Calculated properties

Calculations on In6NP4As (P3m1, no. 156) (under 2 GPa pressure) with DFT (LDA) yield a calculated band gap of 0.00 eV. Calculations on cubic antiperovskite Sr3SiO (Pm-3m) with r²SCAN0 yield a calculated band gap of 0.94 eV. Measurements on Sr3SiO (Pnma) find a band gap of 0.84 eV (powder, diffuse reflectance). With HSEsol, we obtain for Ta2WMo (P4mm) a calculated band gap of 0.00 eV. With DFT-HSE06, we obtain for CoAlGe (P4/nmm, no. 129) (-1% (110) biaxial strain) a calculated band gap of 0.00 eV. Calculations on Ag2LuBiTe4 (P2/m, no. 10) with DFT-PBEsol yield a calculated band gap of 0.00 eV. With DD-RSH-CAM, we obtain for AgAl3As2Te2 (P-4m2, no. 115) (-1.6% (100) biaxial strain) a calculated band gap of 1.54 eV. Calculations on BaZnInGa2 (Imm2, no. 44) with WC yield a calculated band gap of 0.00 eV. With DD-r²SCANH, we obtain for Sr5MgS6 (C2/m, no. 12) ([010] axis strained uniaxially by +1.2%) a calculated band gap of 4.31 eV. With r²SCAN+rVV10, we obtain for Nb2Ru (Fmmm, no. 69) a calculated band gap of 0.00 eV. With HSEsol, we obtain for PdAl (R-3m) a calculated band gap of 0.00 eV. With DFT-HSE06, we obtain for Sr2AsCl (R-3m) (+2% biaxial strain in the (0001) plane) a calculated band gap of 2.07 eV. With DFT-PBEsol, we obtain for barium aluminum oxide (I41/a, no. 88) a calculated band gap of 2.42 eV. In experiments on BaAl2O4 (P63), the band gap is 5.8 eV (approximate).